Computed values

Compound & Symmetry & System & observed & Theory & Result \\
\hline
CaCl2 & P-62m & - & CaCl2 (Pnnm): volume = 28.09 Å³/atom (diffraction) & r2SCAN+rVV10 & volume per atom 22 Å^3/atom \\
Li₃Lu₃Sn₂Ge & P6̄2m & ISPIN = 1 & - & r²SCAN & E_form -0.7 eV atom⁻¹ \\
PdAu₂Cl₄ & P1̄ & - & - & r2SCAN+rVV10 & E_form -0.5 eV atom⁻¹ \\
Sr₃Co₃O₈ & P3̄m1 & - & - & r2SCAN+U & magnetic moment per atom 0.5 Bohr magnetons per atom \\
CuTe (copper monotelluride) & P4₂/mnm & - & - & r2SCAN+rVV10 & magnetic moment per atom 0.0 Bohr magnetons per atom \\
EuSO₄ (europium(II) sulfate) & R3m & - & EuSO4 (BaSO4 type, Pnma): density = 5.38 g/cm³ (X-ray diffraction) & r2SCAN+rVV10 & density 5.21 g/cm^3; energy relative to competing phases 99 meV/atom; E_coh per atom 5.13 eV atom⁻¹ \\
ZrV₄As₂ & P4₂/mnm & - & - & PBEsol & magnetic moment per atom 0.0 Bohr magnetons per atom \\
ScCu4Si & F-43m & - & - & r²SCAN & E_form -0.1 eV atom⁻¹ \\